| Compound | Symmetry | Theory | Result | experiment |
|---|---|---|---|---|
| Ag8PdGa7O16 | C2/m | HSE06 | theoretical band gap 1.49 eV | - |
| Na2Ba6Nb2O9(PO4)2 | P-3m1 | r2SCAN | V/N 14.8 A^3/atom | volume = 14.69 Å³/atom (diffraction) |